Simulation summary

We ran r2SCAN+rVV10 on Tl₂MnSnTe₄ (thallium manganese tin telluride) (#121) and found that its energy of formation is -0.39 eV/atom. When Ag₂HgSiTe₃Se (#8) is calculated with r2SCAN+rVV10, the energy of formation is -0.14 eV/atom. When intermetallic Y₂MnAl₃ (#166) is calculated with r2SCAN, the energy of formation is -0.51 eV/atom. We ran r2SCAN on Ca(SCN)₂ (#15) and found that its energy of formation is -0.52 eV/atom. When CrTa₂S₆ (chromium tantalum sulfide) (#12) is calculated with r2SCAN, the energy of formation is -1.11 eV/atom. When La₂Rh₆B (lanthanum rhodium boride) (#225) is calculated with PBEsol, the energy of formation is -0.57 eV/atom. When BeCdGe2As4 (I-4) is calculated with r2SCAN, the energy of formation is -0.16 eV/atom. We ran r2SCAN on Hf4AlC3 (P63/mmc) and found that its energy of formation is -0.95 eV/atom. When cubic Sr₂Si (#225) is calculated with r2SCAN, the energy of formation is -0.46 eV/atom. Measurements on Sr2Si (Pnma) find a formation enthalpy of -119.1 kJ/mol (powder, 298 K, Knudsen effusion mass spectrometry and weight loss). When CdIn₂SiAs₄ (#121) is calculated with r2SCAN, the energy of formation is -0.29 eV/atom. When Cs₅AgO₂Te (#123) is calculated with r2SCAN, the energy of formation is -1.12 eV/atom. When intermetallic Ni₅In (#191) is calculated with r2SCAN, the energy of formation is 0.06 eV/atom. When TlFe(BO3)2 (R-3) is calculated with r2SCAN, the energy of formation is -1.91 eV/atom. When Ag₂MgSiSe₃S (#7) is calculated with r2SCAN, the energy of formation is -0.67 eV/atom. When Mg5Te4Se (I4/mmm) is calculated with r2SCAN, the energy of formation is -1.06 eV/atom. We ran r2SCAN on intermetallic Cu₁₃Ga₂ (#2) and found that its energy of formation is -0.05 eV/atom. When YTi2Ga4 (I4/mmm) is calculated with r2SCAN, the energy of formation is -0.61 eV/atom. When intermetallic ErFe₂Co₃ (#191) is calculated with r2SCAN, the energy of formation is -0.18 eV/atom. We ran HSE06 on marcasite-type OsP2 (Pnnm) and found that its energy of formation is -0.69 eV/atom. As measured, it has a formation enthalpy of -33 kcal/mol (298 K). We ran r2SCAN on LiAlGeS₄ (#82) and found that its energy of formation is -1.00 eV/atom. When FeAlO3 (R3c) is calculated with r2SCAN, the energy of formation is -2.46 eV/atom. We ran r2SCAN on γ-MgH₂ and found that its energy of formation is -0.26 eV/atom. As measured, MgH2 (rutile type, P42/mnm) has a formation enthalpy of -74.5 kJ/mol (298 K). When BaCdS₂ (barium cadmium sulfide) (#62) (NSP calculation) is calculated with r2SCAN+rVV10, the energy of formation is -1.63 eV/atom. When Mg₈V₅O₁₆ (magnesium vanadium oxide) (#12) is calculated with r2SCAN, the energy of formation is -2.74 eV/atom.